Simulation summary

AM05 run on Cu4Te4Ti (space group I-42m) finished: formation energy per atom = -0.1 eV per atom
r²SCAN+rVV10 run on Ge2S2Sc2Te3 (space group R3m) finished: formation energy per atom = -1.0 eV per atom
BEEF-vdW run on CuNiSn4 (space group R-3m) finished: formation energy per atom = 0.0 eV per atom
DFT (r2SCAN) run on GeV6W (space group Pm-3) finished: formation energy per atom = -0.2 eV per atom
hybrid DFT (HSE06) run on Mg2PtZn (space group P63/mmc) finished: formation energy per atom = -0.6 eV per atom
PET-OMat-S (machine-learned potential) run on PtSi (space group P4/nmm) finished: formation energy per atom = -0.6 eV per atom; vs experiment: PtSi (Pnma): formation enthalpy = -120 kJ/mol, or -0.62 eV/atom (298.15 K)
hybrid DFT (HSE06) run on NiAu3 (space group P63/mmc) (remark: doubtful: it includes the strain energy of another functional's geometry) finished: formation energy per atom = 0.1 eV per atom
WC run on NbO4W (space group Imm2) (remark: doubtful: it includes the strain energy of another functional's geometry) finished: formation energy per atom = -2.1 eV per atom
DFT (r2SCAN) run on GaO4Rb2Sc (space group P2/m) finished: formation energy per atom = -2.3 eV per atom
DFT (r2SCAN) run on HfTiNi3W (space group R3m) finished: formation energy per atom = -0.2 eV per atom
DFT (r2SCAN) run on CMo3NTi (space group Imm2) finished: formation energy per atom = -0.5 eV per atom
DFT-PBEsol run on Ru3RhSn8 (space group P422) finished: formation energy per atom = -0.3 eV per atom
MS-B86bl run on Co2Si (space group Fm-3m) finished: formation energy per atom = -0.1 eV per atom; vs experiment: Co2Si (Pnma): formation enthalpy = -115 kJ/mol (298 K)
hybrid DFT (HSE06) run on ordered Hg0.5Zn0.5Te (space group R3m) finished: formation energy per atom = -0.4 eV per atom
DFT (r2SCAN) run on CdMn4Nb (space group F-43m) finished: formation energy per atom = 0.1 eV per atom
DFT-PBEsol run on InLiNbTe4Tl (space group I222) finished: formation energy per atom = -0.3 eV per atom